Computed values

At the HSE06@PBE level, trigonal GeBi4Te7 in P-3m1 shows a calculated minimum direct band gap of 0.643 eV. In the lab, it shows a band gap of 0.21 eV (powder, temperature dependence of resistivity in the intrinsic region).
According to PBE, rhombohedral ordered In0.5Al0.5Sb in R3m (at p = 0.5 GPa) has a calculated minimum direct band gap of 0.253 eV.
According to GW (G0W0 from PBEsol), hexagonal BN has a calculated minimum direct band gap of 5.122 eV. As measured, BN (hexagonal (layered), P63/mmc) has a smallest direct gap of 6.42 eV (film, 300 K, photocurrent excitation spectroscopy).
At the HSE06 level, a 2D form of PtS2 (at the lattice parameters of PtSe2) shows a calculated minimum direct band gap of 2.224 eV.
According to B3LYP, tetragonal Na3CuO3 in P4_2/mnm has a calculated minimum direct band gap of 3.067 eV.
According to HSE06@PBE, Na2HCl in R-3m (+3% biaxial strain in the (0001) plane) has a calculated minimum direct band gap of 4.995 eV.
According to GW (G0W0 from PBE), ScInO3 in R3c has a calculated minimum direct band gap of 4.247 eV.
At the PBEsol level, cubic ordered AlP0.5As0.5 in F-43m shows a calculated minimum direct band gap of 1.292 eV.
According to PBEsol, monoclinic YScNb2O8 in P2 ((001) in-plane biaxial strain of +1.5%, no out-of-plane cell relaxation) has a calculated minimum direct band gap of 3.629 eV.
According to PBE0, monoclinic ordered Si0.5Ge0.375Sn0.125 in Cm has a calculated minimum direct band gap of 1.474 eV.
At the PBE level, hexagonal Ge3Hf3N8 in P-6 (at p = 10 GPa) shows a calculated minimum direct band gap of 1.106 eV.
According to rev-vdW-DF2, ZrSnPtSe6 in R3 (+1.6% biaxial strain in the (0001) plane) has a calculated minimum direct band gap of 0.505 eV.
According to GW (G0W0 from PBE), zinc-blende ZnS in F-43m (+0.8% uniaxial strain along [111]) has a calculated minimum direct band gap of 3.293 eV. When unstrained ZnS (cubic, F-43m) is measured, the band gap is 3.68 eV (298 K).
At the GW (G0W0 from PBE) level, MoSTe in R3m (+1.5% biaxial strain in the (0001) plane) shows a calculated minimum direct band gap of 1.627 eV.
At the PBE level, orthorhombic Y2O3 in Pbcn shows a calculated minimum direct band gap of 4.327 eV. As measured, Y2O3 (cubic, Ia-3) has a band gap of 5.6 eV.
According to GLLB-SC, trigonal InAl2N3 in P3m1 (-3% biaxial strain parallel to (0001)) has a calculated minimum direct band gap of 2.083 eV.
At the SCAN level, tetragonal perovskite PbTiO3 (+1.5% biaxial strain parallel to (001)) shows a calculated minimum direct band gap of 2.249 eV.
At the PBE0 level, Hg2SeTe in P3m1 (remark: doubtful: the k-mesh, or the interpolation on it, may be too coarse) shows a calculated minimum direct band gap of 0.614 eV.
According to HSE03, Al3InGaN5 in R3m has a calculated minimum direct band gap of 4.309 eV.
At the HSE06@PBE level, tetragonal ordered Ge0.25Si0.75O2 in P-4 (+1% biaxial strain parallel to (001)) shows a calculated minimum direct band gap of 7.167 eV.
At the PBEsol level, orthorhombic OsPAs in Pmn2_1 (at p = 2 GPa) shows a calculated minimum direct band gap of 1.055 eV.
At the rev-vdW-DF2 level, monoclinic ordered Hf0.5Ti0.5O2 in C2/m (-1.6% biaxial strain parallel to (001)) shows a calculated minimum direct band gap of 3.069 eV.
At the vdW-DF-C09 level, 3R-WS2 in R3m (-3.6% biaxial strain in the (0001) plane) shows a calculated minimum direct band gap of 2.130 eV. As measured, unstrained WS2 (3R, R3m) has a smallest direct gap of 2.06 eV (77 K, A exciton transition energy, exciton binding not added).
At the WC level, tetragonal ordered Sc0.5Al0.5N in P4/mmm (-1% biaxial strain parallel to (001)) shows a calculated minimum direct band gap of 0.582 eV.
According to HSE06@PBE, trigonal ordered In0.75Ga0.25Se in P3m1 (+1% biaxial strain parallel to (11-20)) has a calculated minimum direct band gap of 0.961 eV.
At the GFN1-xTB (tight binding) level, orthorhombic ordered W0.75Mo0.25Se2 in Pmm2 (-2% biaxial strain parallel to (010)) shows a calculated minimum direct band gap of 1.249 eV.
At the HSE06@PBE level, a 2D form of In2Ga4Se3S3 shows a calculated minimum direct band gap of 2.976 eV.
According to HSE06, trigonal Zn2In2S5 in P-3m1 has a calculated minimum direct band gap of 1.279 eV. As measured, Zn2In2S5 (IIIa, R3m) has a band gap of 2.62 eV (300 K, direct, E perpendicular to c, reflection).
According to PBE, BaTe3 in P-421m has a calculated minimum direct band gap of 1.002 eV.
According to PBE, monoclinic InTaAs2I2 in Pm (at p = 1 GPa) (remark: doubtful: the gap is so narrow that the bands may be crossed or inverted) has a calculated minimum direct band gap of 0.724 eV.
According to HSE06@PBE, orthorhombic ordered Sn0.5Ge0.25Si0.25O2 in Cmm2 (-2.4% biaxial strain parallel to (010)) has a calculated minimum direct band gap of 3.851 eV.
At the r2SCAN level, trigonal Ge2As2Te5 in P-3m1 (-1% biaxial strain parallel to (0001)) shows a calculated minimum direct band gap of 0.358 eV.